| formula | symmetry | method | remark | result | measured |
|---|---|---|---|---|---|
| C₄H₁₂Cl₂FeO₄ | P2₁/c | r2SCAN+rVV10 | - | volume 10 Å³ per atom | volume 10.00 Å³/atom (100 K, diffraction) |
| C₁₂H₁₄N₂O₂S₂ | P1̄ | r2SCAN+rVV10 shifted to the HSE06 gap | - | refractive index at 589 nm (at 32° from b) 1.75; refractive index at 589 nm (at 21° from c) 1.89; refractive index at 589 nm (at 14° from a) 2.01 | - |
| Hf₂Ti₃TaN₆ | C2/m | r2SCAN | metallic, and in good metals electrons carry most of the heat | bulk over shear modulus 1.70; longitudinal sound speed 7.08 km/s; transverse sound speed 4.06 km/s; mean sound speed 4.51 km/s; Debye temperature 615 K; minimum lattice thermal conductivity 1.8 W/(m K) | - |
| Ca2Ni4Ge3P | P4mm | r2SCAN | - | nearest neighbours (Ni–P) 2.26 Å; nearest neighbours (Ni–Ge) 2.34 Å; nearest neighbours (Ca–Ni) 3.06 Å; nearest neighbours (Ca–Ge) 3.10 Å | - |
| BaGaF5 | P21 | r2SCAN shifted to the HSE06 gap | - | onset of direct absorption at 1 per μm 8.57 eV; calculated onset above band gap 0.17 eV; onset of direct absorption at 10 per μm 9.35 eV; direct absorption at 589 nm 0.00 per μm; efficiency of an ideal solar cell 0.5 μm thick by direct absorption 0.0 % | - |
| Rb2CoBr4 | Pnma | r2SCAN+U+rVV10 | - | calculated least direct gap 3.25 eV | - |
| Fe2PtCu | Cmmm | r2SCAN | - | volume 13 Å³ per atom | - |
| C13H13ClN4O | P-1 | HSE06 | - | calculated band gap 3.6 eV | - |